Simulation summary

Within LDA, Cd on the Tl site in TlGeVCl₆ in P312 (16.7% Cd) is found to have a net spin magnetisation per cell of 13 μ_B and a largest local spin magnetic moment μ_spin of 2.287 μ_B.
InSbSe in Pm was studied in HSE06+D3, where its electron band mass equals 0.34 m0.
The neutral Te vacancy (site 1 of 2) in Pb₃SSeTe in P3m1 (36-atom cell) was studied in HSE06, where its computed maximum bandgap in the neighbourhood of the Fermi energy equals 0.673 eV and its computed E_LUMO − E_HOMO equals 0.673 eV.
Within HSE06, a (11-20) slab of TiNiAl₂ in P3m1 (8.4 Å film) is found to have a computed band-gap energy of 0.00 eV.
Within HSE06, a neutral Ni vacancy in NbNi2Sn in Fm-3m (32-atom cell, from the pure elements) (remark: doubtful: it includes the strain energy of another functional's geometry) is found to have a formation enthalpy of 0.85 eV.
Within WC, lead(IV) oxide (PbO₂) in Pnma (remark: doubtful: the average over energy may be far from the value at the Fermi level itself, and can even change the other way) is found to have an electronic DOS in a window of about ±0.4 eV centered on the Fermi energy of 0.564 states/eV per atom.
Ca on the Ba site in BaLaTi₂O₅ in P4/mmm (1 in 4) was studied in r2SCAN, where its lattice parameter a equals 3.959 Å, its unit-cell parameter c equals 7.662 Å, its ⟨dNN⟩ (dopant site, 12-fold coordination) equals 2.819 Å and its relative change in volume per atom equals -1.195 %.
Within PBEsol, Na₃Cu₃P₂Se₂S₆ in P1 is found to have an average volume per atom of 20.6 Å³/atom.
A (100) slab of HfPtNiZn in I-4m2 (9.9 Å film) was studied in r2SCAN, where its surface energy γ equals 1.98 J m-2.
Within HSE12s, FeAlSi in I4mm is found to have an electronic DOS in a window of about ±0.4 eV centered on the Fermi energy of 0.199 states/eV per atom, a spin polarization near EF of 5.61 % and a largest local spin magnetic moment μ_spin of 1.799 μ_B.
The neutral Cd vacancy in Mg₂CdZnSe₄ in P3m1 (32-atom cell) was studied in LDA (remark: doubtful), where its computed maximum bandgap in the neighbourhood of the Fermi energy equals 1.407 eV.
Within HSE06, Pb on the Hf site in polar orthorhombic hafnium dioxide in Pca2₁ (6.25% Pb) is found to have a computed maximum bandgap in the neighbourhood of the Fermi energy of 4.123 eV and a computed E_LUMO − E_HOMO of 4.123 eV. Experimentally, undoped HfO2 (monoclinic, P21/c) has a band gap of 5.31 eV (powder, 300 K, diffuse reflectance).
Within r2SCAN+SOC, Zn substituting for Tl in KTlSe3 in Cmc21 (1 in 8) (remark: doubtful: it includes the strain energy of another functional's geometry) is found to have a substitution energy E_sub of 0.84 eV.
Within HSE06, the neutral Ni vacancy in CeNiSb₂ in P4/nmm (32-atom cell, from the pure elements) (remark: doubtful: it includes the strain energy of another functional's geometry) is found to have a formation enthalpy of 0.35 eV.
Pt₂SSe₃ in Pm was studied in vdW-DF2 (remark: doubtful: it includes the strain energy of another functional's geometry), where its formation energy from the elements equals -0.21 eV/atom.
WMo₂S₅Te in Cm was studied in HSE06+D3(BJ) (remark: doubtful: it includes the strain energy of another functional's geometry), where its formation energy from the elements equals -0.89 eV/atom.
Within HISS, a (100) slab of Fe₄Co₃Pd in I4/mmm (7.7 Å film) is found to have a computed band-gap energy of 0.00 eV.
Co₅Pt₆Cu in Cmmm was studied in PBEsol, where its lowest zone-center optical phonon frequency (negative if imaginary) equals 82.88 cm⁻¹.
Within HSE06, Ti substituting for Zr in ScZr4 in C2/m (1 in 24) is found to have an electronic DOS in a window of about ±0.4 eV centered on the Fermi energy of 1.112 states/eV per atom.
The (110) surface of Sc2RuSn in P4/mmm (9.1 Å film) was studied in MACE-MPA-0 (machine-learned potential), where its surface energy γ equals 1.19 J m-2.
Within PBEsol, a neutral interstitial Li atom in CsLaPbF₆ in P3 (27-atom cell, from the pure elements) is found to have a formation enthalpy of 0.09 eV.
Within r2SCAN+rVV10, Mo on the Sn site (3-fold site) in tritin tetraoxide (Sn₃O₄) in P2₁/c (1 in 12) (remark: doubtful) is found to have a largest local spin magnetic moment μ_spin of 1.358 μ_B.
Rb2LiCrBr6 in P-3m1 was studied in r2SCAN+rVV10, where its hole effective mass (harmonic mean over directions) equals 1.172 m0 and its largest local spin magnetic moment μ_spin equals 2.945 μ_B.
Ag on the Cd site in CdInGaO₄ in Cm (1 in 4) was studied in HSE06, where its lattice parameter a equals 10.89 Å, its unit-cell parameter b equals 6.120 Å, its unit-cell parameter c equals 6.328 Å, its ⟨dNN⟩ (dopant site, 6-fold coordination) equals 2.265 Å and its relative change in volume per atom equals -0.442 %.
α-zirconium(II) iodide in P2₁/m was studied in r2SCAN+D3(BJ), where its average volume per atom equals 32.2 Å³/atom. Experimentally, it has a volume of 31.61 Å³/atom (diffraction).
The neutral Se vacancy (next to 3 Ni) in a sheet of IrNi₃Se₈ (36-atom cell) was studied in r2SCAN+SOC, where its electronic DOS in a window of about ±0.4 eV centered on the Fermi energy equals 0.444 states/eV per atom.
Within r2SCAN+rVV10, Pt on the Ta site in fergusonite lutetium orthotantalate in C2/c (1 in 4) is found to have a net spin magnetisation per cell of 1 μ_B and a largest local spin magnetic moment μ_spin of 0.398 μ_B.
Ca3AuIn3Ge2 in P-62m was studied in r2SCAN+SOC, where its electronic DOS in a window of about ±0.2 eV centered on the Fermi energy equals 0.182 states/eV per atom.
A (100) slab of MgZnO₂ in P4/nmm (6.0 Å film) was studied in r2SCAN, where its ionisation energy equals 4.88 eV.
Si₃GeS₄Se₄ in P1 was studied in LDA (remark: doubtful: it includes the strain energy of another functional's geometry), where its SiSSe–GeSSe mixing energy (P21/c endmembers as reference) equals -0.253 meV/atom.
Cd₈S₄SeTe₃ in Pm was studied in optB86b-vdW, where its computed E_LUMO − E_HOMO equals 0.070 eV.
Within PBEsol, a (100) slab of chromium monophosphide (CrP) in I4₁md (6.0 Å film) (remark: doubtful) is found to have a workfunction of 4.71 eV.